DFT results

At the r²SCAN+D4 level, YNiAl (space group P-62m) shows an E<sub>f</sub> of -0.58 eV per atom. According to r²SCAN+D4, LiIn (space group Fd-3m) has a V/N of 19.7 A^3/atom. When LiIn (Fd-3m) is measured, the volume is 19.53 Å³/atom (diffraction).